{"formula": "rhombohedral BeZnSe2", "sg": "R-3m", "xc": "r2SCAN+D3(BJ)", "volume per atom [Å^3/atom]": 16}
{"formula": "trigonal HfSn2SSe5", "sg": "P3m1", "xc": "mBEEF", "remark": "doubtful: it includes the strain energy of another functional's geometry", "enthalpy of formation [eV per atom]": -0.7}
{"formula": "cubic BeTe", "sg": "F-43m", "case": "+1.5% shear strain between [110] and [001]", "xc": "DFT (r2SCAN)", "remark": "without LO-TO splitting", "ω_max(Γ) [cm-1]": 461, "experimental value": "BeTe (F-43m): highest zone-centre phonon 461 cm⁻¹ (film, Raman scattering)"}
{"formula": "4H-ZnS", "case": "+2.25% shear strain between [1-100] and [11-20]", "xc": "DFT-PBEsol", "static dielectric constant": 9, "experimental value": "unstrained ZnS (phase not stated): static permittivity 8.32 (298 K, eps11, clamped, at 10 kHz)"}
{"formula": "cubic Y2CuAu", "sg": "Fm-3m", "xc": "rSCAN", "volume per atom [Å^3/atom]": 22}
{"formula": "orthorhombic CsAuMgTe2", "sg": "Cmme", "case": "+3% biaxial strain in the (010) plane, other dimensions held", "xc": "SevenNet-0 (machine-learned potential)", "lowest zone-center optical phonon frequency (negative if imaginary) [cm-1]": -29.66}
{"formula": "tetragonal SrClBr", "sg": "P4/nmm", "xc": "DFT (r2SCAN)", "⟨ε∞⟩": 2.944, "n_avg (long-wavelength limit, mean over directions)": 1.716, "birefringence (ne − no)": -0.009}
{"formula": "tetragonal CaLu2Ru", "sg": "P4/mmm", "xc": "DFT-PBEsol", "compression modulus [GPa]": 53}
{"formula": "TiAg2In", "sg": "P2/m", "xc": "hybrid DFT (HSE06)", "remark": "without LO-TO splitting", "ω_max(Γ) [cm-1]": 217}
{"formula": "rhombohedral LiCaRuGa3", "sg": "R3m", "xc": "DFT (LDA)", "remark": "doubtful: it includes the strain energy of another functional's geometry", "enthalpy of formation [eV per atom]": -0.4}
{"formula": "monoclinic LaThN2I", "sg": "P21/m", "case": "at 2 GPa", "xc": "hybrid DFT (HSE06)", "first-shell La bond distance (max.) [angstrom]": 2.487, "volume change [%]": -4.074}
{"formula": "orthorhombic PdO2F", "sg": "C2221", "xc": "TM", "remark": "doubtful: it includes the strain energy of another functional's geometry", "enthalpy of formation [eV per atom]": -0.6}